PET-OMat-S+D3(BJ) (machine-learned potential) run on Y₂Cl₂I₃Br [P1, triclinic] finished: K_0 = 10 GPa
optB86b-vdW run on Mg₃Ni₄Pd₂Sb₃ [Imm2, orthorhombic] finished: DOS near E_F (about ±0.4 eV) = 0.446 states/eV per atom
LDA (VWN) run on Pt3Au2 [P-3m1] finished: DOS near E_F (about ±0.2 eV) = 0.986 states/eV per atom
PET-MAD-S 1.6 (machine-learned potential) run on CsK₂TeH [P4/mmm, tetragonal] finished: mean atomic volume = 34.3 Å³/atom
r2SCAN run on MgZrZn [P4/nmm, tetragonal] finished: phonon-limited basal-plane resistivity at 300 K = 23.61 uOhm cm, phonon-limited electrical resistivity ρ_c at 300 K = 70.96 uOhm cm, e-ph coupling constant = 0.540, electron mean free path λ (300 K) = 6.714 nm
PBEsol run on Au₂CoSnS₄ [I4̄2m, tetragonal] finished: DOS near E_F (about ±0.2 eV) = 0.613 states/eV per atom, elastic tensor component C11 = 85.06 GPa, elastic tensor component C12 = 82.93 GPa, elastic tensor component C13 = 74.74 GPa, elastic tensor component C33 = 89.14 GPa, elastic tensor component C44 = 10.99 GPa
r2SCAN run on Sc2IrCo [Fm-3m] finished: magnetic moment = 0.09 μ_B/atom
WC run on CsF2 [I4/mmm] finished: theoretical VBM–CBM gap = 0.00 eV
PBEsol run on HfOs₄Pt [F4̄3m, cubic] finished: DOS near E_F (about ±0.2 eV) = 1.506 states/eV per atom
LDA run on Cu₂GeSe₂Te [Imm2, orthorhombic] finished: DOS near E_F (about ±0.2 eV) = 0.087 states/eV per atom
PET-MAD-S 1.6 (machine-learned potential) run on RuCu₂ [P3̄m1, trigonal] finished: formation energy per atom = 0.21 eV per atom
LDA (VWN) run on LiPd2Ni9 [P-3m1] finished: theoretical VBM–CBM gap = 0.00 eV
LDA run on SnO2 [P3221] finished: mean high-frequency relative permittivity = 3.776, isotropically averaged refractive index n(λ → ∞) = 1.943, optical birefringence (extraordinary minus ordinary) = 0.041 [observed: SnO2 (cassiterite, P42/mnm): size of the birefringence = 0.096 (at 589 nm, mean value, natural mineral); SnO2 (rutile, P42/mnm): electronic permittivity = 3.92 (low temperature), refractive index = 2 (approximate)]
SevenNet-0 (machine-learned potential) run on Ga₃AlN₂Sb₂ [R3m, rhombohedral] (remark: doubtful: it relaxed to a cell whose proportions differ from the given one's by over 8%) finished: formation energy per atom = -0.07 eV per atom
rVV10 run on TiPt₂Se₅Te [Cm, monoclinic], P = 6 GPa (remark: without LO-TO splitting) finished: maximum zone-center phonon frequency (no LO-TO splitting) = 309 cm⁻¹
PBEsol run on AuIn₂ [C2/c, monoclinic] finished: room-temperature resistivity = 14.4 uOhm cm [observed: AuIn2 (Fm-3m): resistivity = 8 μΩ cm (295 K, quoted from Jan et al.)]
r2SCAN run on MgZnSi₂As₄ [Pc, monoclinic] finished: formation energy per atom = -0.34 eV per atom
PBEsol run on Zr₆CN₅ [R32, rhombohedral], with the lattice vectors of Nb₆CN₅ finished: DOS near E_F (about ±0.4 eV) = 0.505 states/eV per atom
M06-2X run on CdGa₄P₄Se [R3m, rhombohedral] finished: theoretical minimum direct band gap = 4.837 eV
r²SCAN+D3(BJ)-ATM run on aluminum tetraoxycarbide (Al₄CO₄) [Cmc2₁, orthorhombic] finished: lowest q = 0 optical phonon frequency ν_opt (minus sign if imaginary) = 158.2 cm⁻¹, mean high-frequency relative permittivity = 3.141, isotropically averaged refractive index n(λ → ∞) = 1.772 [observed: Al4CO4 (orthorhombic): refractive index = 2.01 (at 589 nm, greatest principal value)]
r²SCAN+D3(BJ) run on HfZr₃SSe₇ [P3m1, trigonal] finished: electron effective mass = 0.55 mₑ
HSE06 run on Ti₆Mn₃Al₂Tl [Cmmm, orthorhombic], with the lattice vectors of Ti₆Mn₃TlIn₂ finished: theoretical VBM–CBM gap = 0.00 eV
HSE06 run on černýite (copper cadmium tin sulfide), +2.4% [001] uniaxial strain, lateral dimensions fixed finished: theoretical minimum direct band gap = 1.168 eV, E(ε) − E(0) = 3.155 meV/atom, uniaxial normal stress (compression negative) = 1.936 GPa [observed: unstrained Cu2CdSnS4 (I-42m): band gap = 1.38 eV]
r²SCAN-L run on TaWGeSi₃ [P4mm, tetragonal], (100) plane strained biaxially by -0.8% finished: DOS near E_F (about ±0.2 eV) = 0.223 states/eV per atom
r2SCAN run on In₂Ga₃AlAs₆ [P4̄m2, tetragonal] finished: lowest q = 0 optical phonon frequency ν_opt (minus sign if imaginary) = 45.66 cm⁻¹, isotropic average of the lattice thermal conductivity tensor at 300 K = 17.95 W/(m·K), κ_lat ⊥ c at 300 K = 20.65 W/(m·K), c-axis lattice thermal conductivity at 300 K = 12.53 W/(m·K), lattice thermal conductivity (κ_xx + κ_yy + κ_zz)/3 at 300 K with one isotope per element = 18.08 W/(m·K)
OFR2 run on ZrMoSe₃Te [P3m1, trigonal], under biaxial strain of +1% in the (0001) plane, other dimensions fixed finished: DOS near E_F (about ±0.2 eV) = 0.338 states/eV per atom
PBEsol run on SrPdPt₂O₆ [Cmmm, orthorhombic] (remark: without LO-TO splitting) finished: maximum zone-center phonon frequency (no LO-TO splitting) = 659 cm⁻¹
PBEsol run on LaPtAl₄Ge₂ [R3̄m, rhombohedral] finished: mean atomic volume = 20.1 Å³/atom
r2SCAN run on Ca₃NAs [P6₃/mmc, hexagonal] finished: formation energy per atom = -1.19 eV per atom
PBEsol run on Ga₃AlAs₃Sb [R3m, rhombohedral] finished: mean atomic volume = 24.2 Å³/atom
r2SCAN run on Cd₇SeTe₆ [R3m, rhombohedral] finished: mean atomic volume = 34.3 Å³/atom
PBEsol run on FeNi₂HgN [P4/mmm, tetragonal] (remark: without LO-TO splitting) finished: maximum zone-center phonon frequency (no LO-TO splitting) = 568 cm⁻¹